Calculated properties

formula	space group	system	method	remark	result	experiment
monoclinic Ag₂CuFr₃P₂	C2/m	-	PET-MAD-S 1.6 (machine-learned potential)	-	K0 25 GPa	-
orthorhombic La₂S₂HF	Ama2	-	PBEsol	-	formation energy from the elements -2.40 eV/atom	-
orthorhombic ZnPb₃SSe₃	Amm2	-	M11	-	computed lowest direct band-gap energy E_dir 5.332 eV	-
monoclinic TiSnZr₂Te₈	C2/m	+1.5% biaxial strain in the (001) plane	rev-vdW-DF2	-	mean density of states in a window of roughly ±0.4 eV centred on EF 0.485 states/eV per atom; strain energy per atom 2.301 meV/atom; average in-plane normal stress (+ tensile, − compressive) 0.889 GPa	-
Fe4Co5	I4/mmm	-	optB88-vdW	-	mean density of states in a window of roughly ±0.2 eV centred on EF 0.937 states/eV per atom; degree of spin polarisation around EF -71.77 %; maximum site-projected spin moment 2.613 μB	-
tetragonal Zn₂AgPt₃	P4/mmm	-	HSE06	-	mean density of states in a window of roughly ±0.2 eV centred on EF 0.212 states/eV per atom	-
rhombohedral WTa₃Se₈	R-3m	-	rMS-RPBEl	doubtful: it includes the strain energy of another functional's geometry	formation energy from the elements -0.55 eV/atom	-
Ga2CS	P-4m2	-	PBEsol	-	Debye temperature derived from elastic moduli 488.1 K	-
cubic AuMo	Pm-3m	-	PBEsol	-	mass density 14.90 g cm⁻³; ⟨dNN⟩ 2.768 Å; lattice parameter a 3.196 Å; mean Mo-site bond distance (CN = 8) 2.768 Å	-
monoclinic HfS₃	P2₁/m	+1.5% uniaxial strain along [100]	SCAN0	-	computed band gap Eg 2.81 eV	unstrained HfS3 (P21/m): band gap 1.95 eV
cubic SnAu₄Ag	F-43m	-	LDA	without LO-TO splitting	ω_max(Γ) 258 1/cm	-
trigonal HfRu₂VN₄	P3m1	-	PET-OMat-S (machine-learned potential)	without LO-TO splitting	ω_max(Γ) 597 1/cm	-
orthorhombic Cu₂GeSeTe₂	Cmc2₁	-	r²SCAN	-	lattice parameter a 12.44 Å; b-axis lattice constant 7.090 Å; unit cell dimension c 6.809 Å; mass density 5.903 g cm⁻³; ⟨dNN⟩ 2.468 Å	-
orthorhombic Al₅Mn₆Ge	Cmmm	-	PBEsol	-	formation energy from the elements -0.20 eV/atom	-
TaWMoN3	R3	-	PBEsol	-	mean density of states in a window of roughly ±0.4 eV centred on EF 0.415 states/eV per atom	-
cubic AuScSr₂O₆	Fm-3m	-	LDA	-	computed band gap Eg 1.62 eV	-